Within r²SCAN, ordered CuGa$_{0.5}$Al$_{0.5}$O$_2$ [Pmma, No. 51] is found to have a cell length a of 11.37 Å, a b lattice parameter of 2.904 Å and a c lattice constant of 5.042 Å.
Within r²SCAN, Cu substituting for Mn (8-fold site) in Mn3Al4 [I4/mmm] (1 in 15) (remark: doubtful: the cells may be in different spin or electronic states, so their differences needn't come from the stated change) is found to have a cell length a of 3.109 Å, a c lattice constant of 20.76 Å, a ⟨d⟩ from the doped site to its 8 NNs of 2.581 Å and a relative variation of the volume per atom of -0.908 %.
The Fe$_\text{Pt}$ defect in Zr$_3$Pt$_2$AuAl$_3$ [P31m, No. 157] (1 in 6) was studied in r²SCAN, where its cell length a equals 7.099 Å, its c lattice constant equals 3.678 Å, its ⟨d⟩ from the doped site to its 9 NNs equals 2.660 Å and its relative variation of the volume per atom equals -1.145 %.
Within r²SCAN, Ag$_9$ZnIn$_2$ [P4/mmm, No. 123] is found to have a cell length a of 4.153 Å and a c lattice constant of 12.33 Å.
Within r²SCAN, TiCu2Al [Fm-3m] is found to have a cell length a of 5.983 Å. In the lab, it shows a = 6.024 Å (diffraction).
The Sb$_\text{Te}$ defect in ordered PbS$_{0.25}$Se$_{0.5}$Te$_{0.25}$ [P2/m, No. 10] (1 in 4) was studied in r²SCAN, where its cell length a equals 7.590 Å, its b lattice parameter equals 4.380 Å, its c lattice constant equals 7.625 Å, its ⟨d⟩ from the doped site to its 6 NNs equals 3.096 Å and its relative variation of the volume per atom equals -0.796 %.
The Cd$_\text{Ag}$ defect in Sr$_2$Ir$_3$AgSn$_4$ [P-4m2, No. 115] (1 in 4) was studied in r²SCAN, where its cell length a equals 4.592 Å, its c lattice constant equals 10.93 Å, its ⟨d⟩ from the doped site to its 4 NNs equals 2.779 Å and its relative variation of the volume per atom equals 0.343 %.
Within HSE, the Bi$_\text{Mn}$ defect in Sc$_2$Mn$_2$O$_7$ [Fd-3m, No. 227] (1 in 8) is found to have a cell length a of 9.698 Å, a ⟨d⟩ from the doped site to its 6 NNs of 2.161 Å and a relative variation of the volume per atom of 4.675 %.